compound  symmetry  system  experimental value  method  remark  result
Ca₂O₆PbSn  P4/mmm, tetragonal  -  -  GGA-PBEsol  -  V/N 13.9 Å³/atom
AlO₆ScY₂  R3̄, rhombohedral  -  -  GGA-PBEsol  -  hole eff. mass (directional harmonic avg.) 0.974 m₀; isotropic shear modulus μ (Hill approximation) 79.84 GPa; Hill Young's modulus E_H 204.5 GPa; elastic constant C11 337.6 GPa; elastic constant C12 139.1 GPa
AuCs₂I₆Sc  P4/mmm, tetragonal  -  -  r2SCAN meta-GGA  -  theoretical band gap 0.00 eV
wurtzite magnesium telluride  -  (0001)-plane biaxial strain: -2.4%  -  r²SCAN+D3(BJ)  -  ΔE vs. the undeformed cell 8.437 meV per atom; direction-averaged in-plane stress σ_ip (positive for tension) -1.708 GPa
Cr2MoN3  P-62c  -  -  GGA-PBE  -  V/N 9.0 Å³/atom
SnSi5  P3m1  -  -  DFT-LDA  -  frequency of the lowest Γ-point optical mode (negative values denote imaginary frequencies) 69.62 1/cm
cubic double perovskite strontium chromium rhenium oxide  -  (111)-plane biaxial strain: -2.4%  -  GGA-PBEsol  doubtful  density of states within about 0.2 eV of the Fermi energy 0.224 states/eV per atom; electron spin polarization in an energy window around E_F -96.93 %; largest single-site spin moment (m_max) 2.140 μB; ΔE vs. the undeformed cell 14.50 meV per atom; direction-averaged in-plane stress σ_ip (positive for tension) -8.199 GPa
1T-titanium(IV) selenide  -  -  volume = 21.80 Å³/atom (diffraction)  PBE+D3(BJ)  -  V/N 20.5 Å³/atom
C₂Pd₃Ru₃Sc₂  P4̄m2, tetragonal  -  -  r2SCAN meta-GGA  -  density of states within about 0.2 eV of the Fermi energy 0.516 states/eV per atom
barium carbonate  Pnma, orthorhombic  -  volume = 15.19 Å³/atom (diffraction)  SevenNet-l3i5 (machine-learned potential)  -  V/N 16.0 Å³/atom
Ba2GaSbO6  P4/mmm  -  -  DFT-LDA  -  K_0 158 GPa
hafnium germanate  P4/nbm, tetragonal  -  -  GGA-PBEsol  -  Hill Young's modulus E_H 199.9 GPa
ordered CdSe₀.₅S₀.₅  P4̄m2, tetragonal  (001)-plane biaxial strain: +1.5%  -  GGA-PBE  -  lattice parameter a 4.341 Å; unit-cell parameter c 5.922 Å; crystallographic density D_x 4.997 g cm⁻³; mean nearest-neighbour distance 2.608 Å; minimum distance from Se to its nearest neighbors 2.669 Å; longest Se–neighbour distance in the first coordination sphere 2.669 Å
CGa₄  R3̄m, rhombohedral  -  -  r2SCAN meta-GGA  -  V/N 15.4 Å³/atom
ordered IrGe₀.₅Si₀.₅  P2₁, monoclinic  -  -  PET-OMat-S (machine-learned potential)  -  K_0 210 GPa
MgSe₃Zn₂  P3m1, trigonal  -  -  GGA-PBEsol  -  crystallographic density D_x 4.591 g cm⁻³; mean nearest-neighbour distance 2.460 Å; lattice parameter a 4.050 Å; unit-cell parameter c 9.981 Å; avg. NN distance at the Se site (4 neighbors) 2.486 Å
NbO₆Pb₂Sb  Amm2, orthorhombic  -  -  MACE-MPA-0 (machine-learned potential)  -  V/N 19.8 Å³/atom
F₂N₂Sr₂Ti  I4/mmm, tetragonal  under an applied pressure of 10 GPa  -  SevenNet-l3i5 (machine-learned potential)  -  V/N 13.9 Å³/atom
MgPbSSe  P3m1, trigonal  under an applied pressure of 2 GPa  -  optB88-vdW  -  theoretical band gap 1.04 eV
ordered Al₀.₅Ga₀.₅P₀.₅As₀.₅  Pmc2₁, orthorhombic  under an applied pressure of 2 GPa  -  GGA-PBEsol  -  frequency of the lowest Γ-point optical mode (negative values denote imaginary frequencies) 65.14 1/cm
N₃Ti₂Zr  Immm, orthorhombic  (010)-plane biaxial strain: +1%  -  GGA-PBE  -  lattice parameter a 3.123 Å; lattice parameter b 4.371 Å; unit-cell parameter c 9.380 Å; crystallographic density D_x 5.938 g cm⁻³; mean nearest-neighbour distance 2.148 Å; minimum distance from Zr to its nearest neighbors 2.186 Å
LuS₄V  I4₁/amd, tetragonal  -  -  RPBE  -  hole eff. mass (directional harmonic avg.) 1.175 m₀
ordered Zr₀.₅Hf₀.₅N  P4/mmm, tetragonal  -  -  revTPSS  -  theoretical band gap 0.00 eV
AlAs₅Ga₆Sb₂  Cm, monoclinic  -  -  GFN1-xTB (tight binding)  -  V/N 25.0 Å³/atom